DFT results

## LiInBr2I2 in P2/m, +1% equibiaxial strain in (100)
PBE+D3(BJ) results
mean atomic volume: 31.2 Å³ per atom

## rhombohedral perovskite KNbO3
PBE results
formation energy from the elements: -2.69 eV per atom
experiment: KNbO3 (orthorhombic perovskite, Amm2): formation enthalpy -1336 kJ/mol (powder, 298 K, oxide melt solution calorimetry with thermochemical cycle)

## CdCrTe2 in R3m
r²SCAN results
density of states within about 0.2 eV of the Fermi energy: 0.470 states/eV per atom
Fermi velocity averaged over the Fermi surface: 3.827 10⁵ m/s
spin polarization ratio near the Fermi energy: 100 %
max. atomic spin moment ms: 3.798 μB

## ilmenite-type LiNbO3, biaxially strained by +2.4% in the (0001) plane, cell otherwise fixed
PET-OMat-S (machine-learned potential) results
remark: without LO-TO splitting
highest phonon wavenumber at q = 0 (without LO–TO splitting): 732 1/cm
experiment: unstrained LiNbO3 (R-3): highest zone-centre phonon 738 cm⁻¹ (powder, Raman scattering)

## KAgBr2 in P-3m1
rSCAN results
me*: 0.32 m0

## CrSe2 in P63/mmc, -2% biaxial strain in the (0001) plane
LDA results
strain-induced change in total energy: 10.60 meV per atom
average in-plane stress (tensile positive): -4.878 GPa

## Fe in I4/mmm, applied [110]–[001] shear of +3.38%
PBEsol results
net magnetization: 0.00 μ_B/atom
experiment: Fe (bct, I4/mmm): saturation moment per atom 2.2 μB (40 K, 0.8 nm film on MgO(001), Au capped, polarised neutron reflection)

## ordered ScIn0.5Ga0.5O3 in P-3m1, uniaxially strained by +1.5% along [0001], zero transverse strain
SevenNet-l3i5 (machine-learned potential) results
strain-induced change in total energy: 2.151 meV per atom
uniaxial tensile stress (negative in compression): 3.602 GPa

## HfSiC2 in R3m
PET-OMAD-S (machine-learned potential) results
remark: without LO-TO splitting
highest phonon wavenumber at q = 0 (without LO–TO splitting): 771 1/cm

## AuIn in P3m1, -1% equibiaxial strain in (0001)
PW91 results
density of states within about 0.4 eV of the Fermi energy: 0.339 states/eV per atom

## ZrTiWSi6 in P2
WC results
density of states within about 0.2 eV of the Fermi energy: 0.256 states/eV per atom

## YInN2 in I41/amd
HSE06@PBE results
calculated bandgap energy: 2.17 eV

## HfZrSnTe6 in P3m1
PBE+D3(BJ) results
density of states within about 0.2 eV of the Fermi energy: 0.341 states/eV per atom

## ordered In0.5Ga0.5S0.25Se0.75 in P3m1, uniaxial strain ∥ [1-100]: +1.5%
r²SCAN+D4 results
mean atomic volume: 26.5 Å³ per atom

## SrSnCSe in R3m, under 2 GPa
PBE results
Fermi velocity averaged over the Fermi surface: 2.080 10⁵ m/s

## ordered InP0.75Sb0.25 in P3m1, cell parameters taken from In4As3Sb
LAK results
calculated bandgap energy: 0.00 eV

## SnPtS4 in C2/m
HSEsol results
calculated bandgap energy: 1.27 eV

## ordered In0.5Ga0.5As0.5Sb0.5 in P3m1, biaxially strained by +1.6% in the (10-10) plane, cell otherwise fixed
LDA results
remark: doubtful
strain-induced change in total energy: 5.105 meV per atom

## CdGeSe2, two-dimensional (2D) nanosheet
LDA results
remark: doubtful
electron affinity χ: 5.80 eV

## wurtzite MgTe in P63mc, +1% equibiaxial strain in (0001)
PBE results
εzz (z normal to the (0001) plane): -0.827 %

## ordered Hf0.25Zr0.75O2 in Amm2, +1% equibiaxial strain in (010)
PBEsol results
me*: 0.82 m0

## ordered LiGa0.5Al1.5 in Pmmm
PET-OMat-S (machine-learned potential) results
mean atomic volume: 17.7 Å³ per atom

## Bi-V
WC results
density of states within about 0.2 eV of the Fermi energy: 0.644 states/eV per atom
Fermi velocity averaged over the Fermi surface: 13.72 10⁵ m/s

## LiPbH3 in Pm-3m, cell parameters taken from LiBaH3
PBEsol results
Voigt–Reuss–Hill shear modulus: 23.67 GPa
modulus of elasticity (Hill average): 54.33 GPa
C11: 55.28 GPa
C12: 10.92 GPa
C44: 24.71 GPa
VRH Poisson's ratio: 0.148